crystal & symmetry & case & theory & remark & result & experimental value \\
\hline
orthorhombic Ga$_{2}$In$_{3}$P$_{5}$ & Imm2 & - & HSE & - & calculated max. energy gap near E$_{F}$ 1.702 eV; calculated HOMO-LUMO energy gap ΔE$_{HL}$ 1.702 eV & - \\
hexagonal AuTa$_{4}$C$_{2}$As & P$\bar{6}$m2 & (11$\bar{2}$0) slab, 8.1 Å thick film & r²SCAN & - & avg. NN distance r$_{NN}$ 2.270 Å; slab thickness between the outermost nuclei 7.372 Å; smallest interatomic separation 2.076 Å & - \\
hexagonal Au$_{5}$Ta & P$\bar{6}$2m & (10$\bar{1}$0) slab, 17.1 Å thick film & HSE & - & calculated E$_{gap}$ 0.00 eV & - \\
tetragonal WLiFrO$_{4}$ & I$\bar{4}$ & lithium-site cadmium, on 1 of 4 sublattice sites & r²SCAN0 & - & calculated max. energy gap near E$_{F}$ 4.636 eV; calculated HOMO-LUMO energy gap ΔE$_{HL}$ 1.597 eV; net magnetic moment of the simulation cell (spin only) 1 μ_B; maximum atom-resolved spin moment 0.296 μ_B & - \\
trigonal Ta$_{2}$ZrSiC$_{4}$ & P3m1 & (11$\bar{2}$0) slab, 6.7 Å thick film & r²SCAN & - & CBM depth below vacuum 3.48 eV & - \\
rhombohedral Ni$_{3}$PtCo & R3m & (11$\bar{2}$0) slab, 5.1 Å thick film & HSE & doubtful & work function 4.36 eV & - \\
tetragonal Mg$_{5}$S$_{4}$Se & I4/mmm & (100) slab, 3.7 Å thick film & rSCAN & - & E$_{vac}$ − E$_{VBM}$ 5.37 eV & - \\
U3Si & I4/mcm & (101) surface, 9.7 Å film & HSE03 & doubtful: it includes the strain energy of another functional's geometry & surface energy σ 1.80 J/m^2 & - \\
hexagonal Pt$_{2}$Co & P$\bar{6}$2m & (10$\bar{1}$0) slab, 6.3 Å thick film & HSE & - & DOS within ~0.2 eV of E$_{F}$ 0.391 states/eV per atom; near-E$_{F}$ spin polarization -38.00 %; maximum atom-resolved spin moment 2.498 μ_B & - \\
hexagonal Nb & P6$_{3}$/mmc & - & r²SCAN & - & volume per atom 18.7 Å3/atom & Nb (Im-3m): volume 18.56 Å³/atom (diffraction) \\
Y2PtGa8 & P4/mmm & neutral Ga vacancy (site 3 of 3), 33-atom cell & r²SCAN & - & average nearest-neighbor outward relaxation at the defect site -0.055 Å; largest displacement magnitude among host-lattice atoms 0.285 Å & - \\
CaRuO4 & I41/amd & Ir substituting for Ru, 1 in 8 & DFT-LDA & doubtful: it includes the strain energy of another functional's geometry & substitutional energy 1.80 eV & - \\
monoclinic Al$_{3}$Ni$_{7}$ & C2/m & - & WC & doubtful: it includes the strain energy of another functional's geometry & E$_{form}$ -0.50 eV/atom & - \\
orthorhombic RuW$_{2}$HfO$_{8}$ & Cmm2 & oxygen-site nitrogen (site 1 of 4), on 1 of 16 sublattice sites & r²SCAN & - & a 6.849 Å; lattice constant b 6.849 Å; cell length c 5.858 Å; mean dopant-site bond length (CN = 3) 2.027 Å; volume change per atom 0.316 % & - \\
hexagonal Ir$_{3}$Zr$_{5}$ & P6$_{3}$/mcm & iridium-site ruthenium, on 1 of 12 sublattice sites & r²SCAN & - & a 8.027 Å; cell length c 5.539 Å; mean dopant-site bond length (CN = 11) 2.925 Å; volume change per atom -0.053 % & - \\
NbPtCu & P-6m2 & (11-20) surface, 6.5 Å film & r²SCAN & - & DOS within ~0.2 eV of E$_{F}$ 0.755 states/eV per atom & - \\
monoclinic YCaSrO$_{3}$ & C2/m & - & HSE & - & calculated E$_{gap}$ 0.00 eV & - \\
monoclinic NiTa$_{2}$Si$_{2}$ & C2/m & (001) slab, 8.0 Å thick film & TASK & - & DOS within ~0.2 eV of E$_{F}$ 0.368 states/eV per atom & - \\
monoclinic PtHf$_{2}$Se$_{4}$TeS & Cm & - & r²SCAN+D3(BJ) & doubtful & effective mass of electrons 0.98 mₑ & - \\
BiMgCa & - & (100) surface slab, film thickness ~9 Å, plane indexed on the ordered lattice, La replacing the outermost Ca atoms & HSE & - & work function 3.15 eV & - \\
tetragonal Ga$_{2}$Pt$_{2}$Ca & I4/mmm & (100) slab, 8.2 Å thick film & HSEsol & - & work function 3.88 eV & - \\
Y4SnSiS2 & I-4m2 & - & PET-OMAD-S (machine-learned potential) & - & E$_{form}$ -1.44 eV/atom & - \\
orthorhombic Ca$_{2}$PN$_{3}$ & Cmce & (001) slab, 16.8 Å thick film & GGA-PBEsol & - & calculated E$_{gap}$ 2.69 eV & - \\
tetragonal AgSc$_{4}$Mg & P4/mmm & - & GGA-PBEsol & - & volume per atom 22.2 Å3/atom & - \\